Calculated properties

[DFT-PBEsol] tetragonal SiS2 (I-42d): volume per atom = 21.7 Å3/atom; vs experiment: volume = 21.34 Å³/atom (diffraction)